Computed values

With r2SCAN meta-GGA, we obtain for monoclinic ordered Zn0.5Cd0.5In2Se4 (C2) a crystallographic density Dx of 5.298 g/cm^3, a mean NN distance of 2.563 angstrom, a lattice constant a of 8.246 angstrom, a unit-cell parameter b of 11.68 angstrom, a unit cell dimension c of 8.255 angstrom and a conventional unit-cell parameter β of 90.02 °.

With MACE-MPA-0 (machine-learned potential), we obtain for orthorhombic Pb4C3Ge (Amm2) a Hill-averaged shear modulus GH of 27.42 GPa and a Young's modulus (Voigt–Reuss–Hill average) of 72.38 GPa.

With DFT (PBE), we obtain for KYF4 (R-3m) a crystallographic density Dx of 3.427 g/cm^3, a mean NN distance of 2.317 angstrom, a lattice constant a of 4.026 angstrom, a unit cell dimension c of 21.12 angstrom and an average nearest-neighbor distance at the 8-coordinate K site of 2.788 angstrom. Experimentally, KYF4 (trigonal, P31) has a density of 3.49 g/cm³ (300 K).

With PET-OMAD-S (machine-learned potential), we obtain for Au2In3Sn (R3m) (+1.5% uniaxial strain along [1-100]) a ΔE vs. the undeformed cell of 0.529 meV/atom and a uniaxial tensile stress (negative in compression) of 0.485 GPa.

With DFT (PBEsol), we obtain for rhombohedral NiAl2B6 (R-3m) an electronic density of states near the Fermi level (within about 0.2 eV) of 0.291 states/eV per atom.

With DFT (PBEsol), we obtain for K2CdZnSb2 (P-6m2) (remark: doubtful) a stiffness matrix element C13 of 7.58 GPa, a stiffness matrix element C33 of 23.81 GPa and a stiffness matrix element C44 of 10.84 GPa.

With DFT (PBEsol), we obtain for monoclinic HfTi2SiO8 (C2/m) a ΔHf of -3.04 eV atom⁻¹.

Calculations on trigonal TiMoN2 (P-3m1) ((0001) plane strained biaxially by +1.5%) with DFT (PBE) (remark: doubtful) yield an electronic density of states near the Fermi level (within about 0.2 eV) of 0.333 states/eV per atom.

Calculations on InAgTe2 (P-421m) with DFT-LDA yield a V/N of 27.6 A^3/atom. In experiments on InAgTe2 (I-42d), the volume is 33.02 Å³/atom (diffraction).

Calculations on In2Ga3As5 (R3m) with DFT (PBEsol) yield a V/N of 24.9 A^3/atom.

Calculations on orthorhombic SrAl2ZrO6 (Imm2) ((001) plane strained biaxially by -0.8%) with DFT (PBE) yield a lattice constant a of 5.323 angstrom, a unit-cell parameter b of 7.458 angstrom, a unit cell dimension c of 5.292 angstrom, a crystallographic density Dx of 5.198 g/cm^3, a mean NN distance of 1.968 angstrom and a shortest Al–X distance (X in the first shell) of 1.849 angstrom.

Calculations on monoclinic SnWO5 (Pm) with DFT (PBEsol) yield a V/N of 13.6 A^3/atom.

With GFN1-xTB (tight binding), we obtain for trigonal TiMoS3Se (P3m1) (-1% uniaxial strain parallel to [11-20]) (remark: doubtful: it relaxed to a cell whose proportions differ from the given one's by over 8%) a V/N of 18.0 A^3/atom.

With MACE-MPA-0 (machine-learned potential), we obtain for cubic LiCaSnNbO6 (F-43m) a V/N of 13.1 A^3/atom.

Calculations on tetragonal germanium oxide (P41212) (at p = 6 GPa) with DFT-LDA yield a V/N of 10.7 A^3/atom. In experiments on GeO2 (P42/mnm) at ambient pressure, the volume is 9.20 Å³/atom (diffraction).

With DFT-LDA, we obtain for tetragonal Y3Ti3Al2C2 (P4mm) ((100) plane strained biaxially by +3%) a calculated energy band gap of 0.00 eV.

With DFT (PBEsol), we obtain for InGa3Al2P6 (P-4m2) (-1% biaxial strain in the (110) plane) a lattice constant a of 3.902 angstrom, a unit cell dimension c of 16.42 angstrom, a crystallographic density Dx of 3.745 g/cm^3, a mean NN distance of 2.371 angstrom, a shortest Al–X distance (X in the first shell) of 2.363 angstrom and a largest Al–ligand distance in the first coordination shell of 2.363 angstrom.

Calculations on orthorhombic BaPbRu2O6 (Imm2) with DFT (PBE) yield a V/N of 13.0 A^3/atom.

Calculations on orthorhombic Pb2BiTaO6 (Amm2) with SevenNet-0+D3(BJ) (machine-learned potential) yield a V/N of 16.9 A^3/atom.

With SevenNet-0 (machine-learned potential), we obtain for orthorhombic NbSiO4 (Cmmm) (at p = 6 GPa) a V/N of 9.7 A^3/atom.

With r2SCAN meta-GGA, we obtain for monoclinic Pt2LiAg3H4 (C2) (remark: doubtful: it includes the strain energy of another functional's geometry) a ΔHf of -0.06 eV atom⁻¹.

With DFT (PBE), we obtain for orthorhombic indium orthotantalate (Cmmm) ((100) plane strained biaxially by +1%) (remark: without LO-TO splitting) a top zone-centre optical mode of 763 cm^-1. In the lab, unstrained InTaO4 (P2/c) shows a highest zone-centre phonon of 829 cm⁻¹ (powder, Raman scattering).

With DFT (PBEsol), we obtain for monoclinic Pb3ZrTi2O9 (Pm) ((010) plane strained biaxially by +3%) a V/N of 13.7 A^3/atom.

Calculations on AgCuIn2 (Pmm2) with LDA (VWN) yield an electronic density of states near the Fermi level (within about 0.2 eV) of 0.298 states/eV per atom and an average band velocity magnitude at EF of 9.673 10⁵ m/s.